Calculated properties

When Si3N4 (P31c) is measured, the volume is 10.49 Å³/atom (diffraction). DFT (PBEsol) predicts that alpha-silicon nitride has an average volume per atom of 10.5 Å³/atom.

PET-OMAD-S (machine-learned potential) gives W$_2$MoSi$_6$ (C222) (+0.5% (100) biaxial strain) a strain energy per atom of 0.982 meV atom⁻¹ and a mean in-plane stress σ$_∥$ (positive = tensile) of 2.300 GPa.

When unstrained Mn2V2O7 (alpha, triclinic, P-1) is measured, the ordered moment is 5.19 μB (single crystal, for Mn, 4 K, single-crystal neutron diffraction refinement). DFT (PBE) gives thortveitite-type manganese pyrovanadate (uniaxial strain ∥ [010]: -1.2%) a maximum local spin moment of 4.123 μ_B, a strain energy per atom of 0.519 meV atom⁻¹ and a σ$_{uniaxial}$ (tensile > 0) of -0.983 GPa.

DFT (PBE) predicts that Ti$_3$Mo$_3$Ga$_4$ (Amm2) has a heat of formation of -0.26 eV atom⁻¹.

PBE+U predicts that Na$_2$Co$_2$B$_2$O$_7$ (P$\bar{3}$1c) has an average volume per atom of 12.8 Å³/atom.

Measurements on unstrained TiRu (B2, Pm-3m) find a band gap of 0 eV (a metal, no gap). PW91 gives CsCl-type TiRu (uniaxial strain ∥ [110]: +1.2%) a calculated energy gap of 0.00 eV.

DFT (PBE) predicts that Ba$_2$NbZrO$_6$ (P4/mmm) (with the lattice vectors of Pb$_2$NbZrO$_6$) has an average nearest-neighbor distance of 2.224 Å and a mean distance between the barium site and the 12 closest atoms of 2.925 Å.

MACE-MPA-0 (machine-learned potential) gives BaAl$_2$SnO$_6$ (R3) an average volume per atom of 11.8 Å³/atom.

optB88-vdW gives GeSn7 (P-43m) (+0.8% uniaxial strain along [110]) a DOS within ~0.2 eV of E$_F$ of 0.105 states/eV per atom, a strain energy per atom of 0.347 meV atom⁻¹ and a σ$_{uniaxial}$ (tensile > 0) of 0.410 GPa.

vdW-DF-cx gives cubic magnesium germanide (remark: without LO-TO splitting) a top zone-centre optical mode of 265 cm^-1.

GFN1-xTB (tight binding) gives Mo3ReS8 (Imm2) (+0.5% isotropic strain within the (010) plane) (remark: doubtful: it relaxed to a cell whose proportions differ from the given one's by over 8%) an average volume per atom of 17.9 Å³/atom.

As measured, La2O3 (C-form, Ia-3) has an optical gap of 5.6 eV (film, onset of strong absorption, UV absorption edge). DFT (PBEsol) gives hexagonal lanthanum oxide (P$\bar{3}$m1) (+1% (0001) biaxial strain) a calculated direct band gap of 3.876 eV.

When YNbO4 (monoclinic fergusonite, C2/c) at ambient pressure is measured, the band gap is 4.56 eV (powder, 300 K, diffuse reflectance). DFT (PBEsol) predicts that tetragonal yttrium niobate (I4$_1$/a) (pressure: 5 GPa) has a calculated energy gap of 3.82 eV.

PW91 gives La$_4$N$_2$S$_3$ (Pnnm) an electron effective mass m* of 0.95 m_e.

DFT (r2SCAN) predicts that BaSrNiWO$_6$ (F$\bar{4}$3m) has a maximum local spin moment of 1.696 μ_B.

DFT (PBE) gives CaCu2O2 (I41/amd) (at 10 GPa) a unit-cell parameter a of 5.044 Å, a cell parameter along the c axis of 9.581 Å, a calculated density of 5.426 g cm⁻³, an average nearest-neighbor distance of 1.928 Å, a minimum first-shell coordination distance d$_{min}$ of Cu of 1.851 Å and a longest Cu–neighbour distance in the first coordination sphere of 1.851 Å.